First-principles data

TaMo4S6Se4 (P3m1) by hybrid DFT (HSE06) → theoretical energy gap 0.0 eV
LaCrCl2F4 (I4/mmm), spins alternating (110) planes by r2SCAN+rVV10 → max. atomic spin moment m_s 2.531 Bohr magnetons, energy difference ΔE relative to the ferromagnetically initialised solution -1.21 meV per Cr atom
Hg4S2Se4SnZn (Cm) by hybrid DFT (HSE06) → volume 28 A^3/atom
Fe6Ge4Si2Ti (P6/mmm), ε_[1-100] = -1.5%, uniaxial by hybrid DFT (HSE06) (remark: doubtful: the run may have ended in a false, metastable or unconverged electronic or spin state) → density of states within about 0.4 eV of the Fermi energy 0.318 states/eV per atom, max. atomic spin moment m_s 2.628 Bohr magnetons
Co (P4132), (110)-plane biaxial strain: -4.5% by hybrid DFT (HSE06) → net spin moment 1.9 μB/atom; vs expt.: unstrained Co (close-packed): saturation moment per atom = 1.7 μB
ordered Mg0.25Cd0.25Zn0.25Hg0.25Te (Pmm2) by DFT (r2SCAN) → volume 33 A^3/atom
IrNi4 (I4/mmm) by DFT (LDA) → density of states within about 0.2 eV of the Fermi energy 1.732 states/eV per atom, spin polarisation in the vicinity of the Fermi level -30.93 %, max. atomic spin moment m_s 0.513 Bohr magnetons, orbital magnetic moment μ_L of the most magnetic species 0.028 Bohr magnetons
AsB6NP4 (P3m1) by TPSS (remark: doubtful: it includes the strain energy of another functional's geometry) → heat of formation -0.2 eV atom⁻¹
Nb3Mo3SnGe (niobium molybdenum tin germanide) (R3) by vdW-DF3-opt1 → density of states within about 0.2 eV of the Fermi energy 0.412 states/eV per atom
intermetallic ScAg5 (C2/m), (010)-plane biaxial strain: +1% by HSEsol → volume 18 A^3/atom
intermetallic TaTiV2Pd12 (I4/mmm) by MACE-MPA-0 (machine-learned potential) → frequency of the lowest Γ-point optical mode (negative values denote imaginary frequencies) 60.14 1/cm
intermetallic Sc3TaCo4 (P4/mmm) by MACE-MPA-0 (machine-learned potential) → bulk modulus B 132 GPa
intermetallic Ti4PdCu (P4/mmm) by DFT (r2SCAN) → density of states within about 0.2 eV of the Fermi energy 0.529 states/eV per atom, Hill-averaged shear modulus G_H 57.04 GPa, polycrystalline Young's modulus (Hill) 150.9 GPa, elastic constant C11 233.3 GPa, elastic constant C12 65.60 GPa, elastic constant C13 126.5 GPa
Cd6HgS3Te4 (R3m) by PET-MAD-S 1.6 (machine-learned potential) → frequency of the lowest Γ-point optical mode (negative values denote imaginary frequencies) 13.84 1/cm
stannite Cu2MnS4Sn, ε_[001] = +1%, uniaxial by SCAN → net spin moment 0.6 μB/atom; vs expt.: unstrained Cu2MnS4Sn (I-42m): saturation moment per atom = 0.5875 μB (in a saturating field, 1.4 K, vibrating-sample magnetometry)
AgCd2GaSe4 (silver cadmium gallium selenide) (Cm), +2% biaxial (010) strain at constant perpendicular cell length by r2SCANh → theoretical min. direct gap 0.542 eV; vs expt.: unstrained AgCd2GaSe4 (Pmn21): band gap = 1.7 eV (293 K, optical absorption edge)